DFT results

## Ni3CuIn2 (P-6m2, hexagonal)
LDA results
volume: 13.3 Å³/atom

## LuMnHg2 (P4/mmm)
MACE-MPA-0 (machine-learned potential) results
volume: 21.2 Å³/atom

## AlBNSb (P3m1, trigonal)
r2SCAN+rVV10 results
volume: 16.8 Å³/atom

## TiTa2NbN4 (R3m), at 8 GPa
PBE results
volume: 10.2 Å³/atom

## Au9Ag2PdIn3 (P3m1, trigonal)
MACE-MPA-0 (machine-learned potential) results
volume: 21.2 Å³/atom

## ZrVC2 (R-3m, rhombohedral)
MACE-MPA-0 (machine-learned potential) results
volume: 11.0 Å³/atom

## B5P3N2 (R3m, rhombohedral)
LDA results
volume: 9.1 Å³/atom

## SiSn (Imm2, orthorhombic)
GFN1-xTB (tight binding) results
volume: 27.1 Å³/atom

## C15 HfNi2
vdW-DF-cx results
volume: 13.4 Å³/atom
observed: volume = 13.72 Å³/atom (diffraction)

## FeIn2S4 (Fd-3m), +3.6% uniaxial strain along [001]
PET-OMat-S (machine-learned potential) results
volume: 22.0 Å³/atom

## In2Ga2Al3As7 (I-4m2, tetragonal)
PET-OMAD-S (machine-learned potential) results
volume: 24.3 Å³/atom

## HAuO2 (Pmn2_1, orthorhombic), P = 10 GPa
MACE-MPA-0 (machine-learned potential) results
remark: doubtful
volume: 9.5 Å³/atom

## Ti6NbN7 (R-3m, rhombohedral), P = 6 GPa
GFN1-xTB (tight binding) results
volume: 8.3 Å³/atom

## HfTi2N3 (C2/m, monoclinic)
PBE+SOC results
volume: 10.4 Å³/atom

## W6NiZn (Pm-3, cubic)
PBEsol results
volume: 14.7 Å³/atom

## AlZn (P-6m2, hexagonal)
PBEsol results
volume: 15.5 Å³/atom

## ZnCd3S4 (P-43m, cubic), chemically ordered, P-42m
PET-MAD-S 1.6 (machine-learned potential) results
volume: 23.8 Å³/atom

## K2NiF4-type Ca2GeO4 (I4/mmm)
PBEsol results
volume: 11.6 Å³/atom
observed: Ca2GeO4 (Pnma): volume = 14.46 Å³/atom (295 K, diffraction)

## LaNi2Ge2 (I4/mmm, tetragonal)
PBEsol results
volume: 16.9 Å³/atom

## ScInO3 (R-3, rhombohedral), ε_biax = -1% in the (0001) plane
MACE-MPA-0 (machine-learned potential) results
volume: 13.4 Å³/atom

## B2 YRh (Pm-3m, cubic)
LDA results
volume: 18.8 Å³/atom
observed: volume = 19.77 Å³/atom (diffraction)

## WC-type MoP, ε_biax = -1% in the (0001) plane
PBE+D2 results
volume: 14.2 Å³/atom
observed: unstrained MoP (P-6m2): volume = 14.35 Å³/atom (diffraction)

## PtMo3Te8 (Pmm2, orthorhombic)
rVV10 results
volume: 26.9 Å³/atom

## high-temperature clinoenstatite (MgSiO3), uniaxially strained by -1% along [010]
PET-OMAD-S (machine-learned potential) results
volume: 10.8 Å³/atom
observed: unstrained MgSiO3 (Pbca): volume = 10.39 Å³/atom (diffraction)

## BaMg2P2 (P-3m1)
PBE+D3(BJ) results
volume: 24.4 Å³/atom

## KLiMn3S6 (C2, monoclinic), P = 12 GPa
PBEsol results
remark: doubtful
volume: 14.4 Å³/atom

## zinc-blende HgSe (F-43m, cubic), ε_biax = -0.75% in the (001) plane
PBEsol results
volume: 28.9 Å³/atom
observed: unstrained HgSe (F-43m): volume = 27.98 Å³/atom (diffraction)

## CaCu5 (P6/mmm, hexagonal)
PBEsol results
volume: 14.5 Å³/atom

## ScGa3Al2N6 (P3m1), at 4 GPa
PBEsol results
volume: 11.3 Å³/atom

## Cs3LaBr6 (Fm-3m, cubic)
r2SCAN results
volume: 50.3 Å³/atom

## BiSH (P4/nmm, tetragonal)
revPBE results
volume: 17.4 Å³/atom

## BaPbSn2O6 (Amm2), +1% biaxial strain in the (001) plane
PBE results
volume: 14.7 Å³/atom